First-principles data

At the MACE-MPA-0 (machine-learned potential) level, Ge2Sn4Se5Te [No. 156] shows a formation energy from the elements of -0.34 eV/atom.
According to r2SCAN, Sr4O2IBr3 [No. 8] has a highest Gamma-point phonon wavenumber of the calculated cell of 466.8 cm^-1 and an excess enthalpy over a mechanical mixture of Ibam Sr2OI2 and Ibam Sr2OBr2 of 7.836 meV atom⁻¹.
According to LAK, VTa2N3 [R32] has a density of electronic states g(E) within roughly 0.2 eV on either side of the Fermi level of 0.037 states/eV per atom.
According to PET-MAD-S 1.6+D3(BJ) (machine-learned potential), YZnPO [No. 166] has a lowest optical phonon frequency at Γ (imaginary shown as negative) of 91.19 cm^-1.
At the PBEsol level, CsGeTeS2 [No. 1] (remark: doubtful) shows a mean high-frequency relative permittivity of 7.482 and a zero-frequency electronic refractive index (directional average) of 2.735.
According to PET-OMAD-S (machine-learned potential), In2Ga2N3As [No. 25] has a volume of 15.8 Å³/atom.
According to PBEsol, Fe2Co3Pd [No. 99] has a c13 of 194.0 GPa, a c33 of 254.6 GPa, a c44 of 132.9 GPa, a largest on-site spin moment of 2.790 μ_B, an isotropic Poisson ratio (VRH) of 0.329 and a longitudinal sound speed in the polycrystalline material of 5.851 km s⁻¹.
According to AM05, La2PtSi3 [No. 25] has a computed bandgap energy of 0.00 eV.
According to r2SCAN, InGa3Te2S2 [P3m1] (+1.12% shear strain between [1-100] and [11-20]) has a computed bandgap energy of 0.23 eV.
At the r2SCAN+rVV10 level, Na2IrNi [No. 160] shows a computed bandgap energy of 0.00 eV.
According to HSE06, CaNi3ZnAl [No. 10] has a Debye temperature ΘD from the average sound velocity of 403.5 K.
At the LDA level, TaS2 [No. 8] shows a volume of 18.3 Å³/atom. As measured, TaS2 (Fmm2) has a volume of 35.06 Å³/atom (diffraction).